HSE06 hybrid DFT predicts that the (01-12) surface of CaGa2As2 (R-3m) (ending in half a plane of Ca over Ga, from the bulk band edges) has an ionization energy of 2.43 eV.
r2SCAN+rVV10 gives the (001) Al2Ag2Te3Se surface (C2) (outermost layer Te, subsurface Al, from the bulk band edges) an ionization energy of 5.56 eV.
r2SCAN meta-GGA gives the (10-12) surface of BaZn(CO3)F2 (P63/m) (ending in F over O, from the bulk band edges) an ionization energy of 7.69 eV.
r2SCAN+U gives the (211) MnF4 surface (I41/a) (outermost layer F, subsurface F and 3 F, from the bulk band edges) an ionization energy of 10.23 eV.
r2SCAN meta-GGA gives the (10-1) ZrCu2Sr2S5 surface (C2/m) (outermost layer Cu, subsurface S, from the bulk band edges) an ionization energy of 4.72 eV.
r2SCAN+rVV10 predicts that the (010) Cd4TeSe3 surface (Pmm2) (outermost layer CdSe, subsurface CdSe and CdTe, from the bulk band edges) has an ionization energy of 5.73 eV.
r2SCAN+rVV10 predicts that the (110) vacancy-ordered double perovskite PdRb2Br6 surface (outermost layer 2 Br, subsurface Rb2PdBr2, from the bulk band edges) has an ionization energy of 6.79 eV.
HSE06 hybrid DFT predicts that the (11-2) Ba2CaB2O6 surface (C2/m) (outermost layer O, subsurface O and Ba, from the bulk band edges) has an ionization energy of 5.64 eV.
HSE06 hybrid DFT gives the (110) ZnAgPS4 surface (Pna21) (outermost layer S, subsurface AgS, from the bulk band edges) an ionization energy of 7.23 eV.
r2SCAN+rVV10 gives the (0001) InGeTe3 surface (R-3) (outermost layer 3 Te, subsurface Ge, from the bulk band edges) an ionization energy of 5.48 eV.
r2SCAN+rVV10 gives the (20-1) Si2TeSe3 surface (Cm) (outermost layer Se, subsurface Se and 2 Si, from the bulk band edges) an ionization energy of 5.77 eV.
HSE06 hybrid DFT gives the (10-10) surface of Be3N2 (P63/mmc) (ending in Be2N over Be2N2, from the bulk band edges) an ionization energy of 5.70 eV.
r2SCAN meta-GGA predicts that the (101) surface of SrSnO3 (Imma) (ending in Sr2O2 over O, from the bulk band edges) has an ionization energy of 4.44 eV. Experimentally, SrSnO3 (Pnma) has an ionisation energy of 7.923 eV (film, 11 nm, in situ UPS).
HSE06 hybrid DFT gives the (110) surface of Nd3ReO7 (Cmcm) (ending in O over O and Nd, from the bulk band edges) (remark: 4f levels left out) an ionization energy of 3.23 eV.
r2SCAN meta-GGA gives the (111) Cu2GdO4 surface (C2/c) (outermost layer Cu, subsurface O, from the bulk band edges) an ionization energy of 4.75 eV.
r2SCAN meta-GGA gives the (111) HfRu2Si surface (Fm-3m) (outermost layer half a plane of Ru, subsurface Si, from the bulk band edges) an ionization energy of 4.32 eV.
r2SCAN+U predicts that the (110) MoTiSr2O6 surface (C2/m) (outermost layer Ti, subsurface O, from the bulk band edges) has an ionization energy of 4.42 eV.
r2SCAN+rVV10 predicts that the (210) Cd4Te3Se surface (P-43m) (outermost layer half a plane of TeSe, subsurface Cd, from the bulk band edges) has an ionization energy of 5.98 eV.
r2SCAN meta-GGA gives the (11-2) surface of Sr2WO5 (C2/c) (ending in O over 2 O, 2 O and 2 Sr, from the bulk band edges) an ionization energy of 6.09 eV.
r2SCAN meta-GGA predicts that the (110) CdGeAsP surface (I212121) (outermost layer P, subsurface CdGe, from the bulk band edges) has an ionization energy of 5.18 eV.
r2SCAN meta-GGA predicts that the (01-12) ternary skutterudite Rh2Ge3Se3 surface (R-3) (outermost layer 2 Ge, subsurface 2 Se, from the bulk band edges) has an ionization energy of 4.73 eV.
r2SCAN+U gives the (0001) SnMnF6 surface (R-3) (outermost layer half a plane of Mn, subsurface 3 F, from the bulk band edges) an ionization energy of 8.35 eV.
HSE06 hybrid DFT predicts that the (110) La2NCl3 surface (Ibam) (outermost layer half a plane of Cl, subsurface Cl, from the bulk band edges) has an ionization energy of 6.68 eV.
HSE06 hybrid DFT gives the (10-11) MgRbCl3 surface (P63/mmc) (outermost layer RbCl2 (out of RbCl3), subsurface RbCl, from the bulk band edges) an ionization energy of 7.45 eV.
r2SCAN meta-GGA gives the (210) surface of Ca6HfO8 (Fm-3m) (ending in O over 2 Ca (out of Ca2HfO2) and O, from the bulk band edges) an ionization energy of 4.78 eV.
HSE06 hybrid DFT gives the (31-1) monoclinic BiBa2SbO6 surface (outermost layer O, subsurface O and O, from the bulk band edges) an ionization energy of 5.49 eV.
r2SCAN+U gives the (10-1) surface of double perovskite Ca2FeOsO6 (P21/c) (ending in half a plane of O over half a plane of O, O, Ca2FeOs, O, 2 O, 2 O and O, from the bulk band edges) an ionization energy of 5.00 eV.
r2SCAN+rVV10 gives the (110) PF5 surface (I4/m) (outermost layer F, subsurface F and PF, from the bulk band edges) an ionization energy of 10.55 eV.
r2SCAN meta-GGA predicts that the (101) tetragonal MoMgSr2O6 surface (outermost layer half a plane of Mg, subsurface O, from the bulk band edges) has an ionization energy of 4.57 eV.
r2SCAN meta-GGA predicts that the (011) surface of Li2BeSiO4 (Pc) (ending in half a plane of Li over O, from the bulk band edges) has an ionization energy of 7.64 eV.
r2SCAN meta-GGA predicts that the (10-11) surface of hexagonal elpasolite Cs2NaAlF6 (R-3m) (ending in 2.5 F (out of 3 F) over Cs, from the bulk band edges) has an ionization energy of 7.76 eV.
HSE06 hybrid DFT predicts that the (10-11) YF3 surface (P-3c1) (outermost layer 2 F, subsurface F, from the bulk band edges) has an ionization energy of 11.69 eV.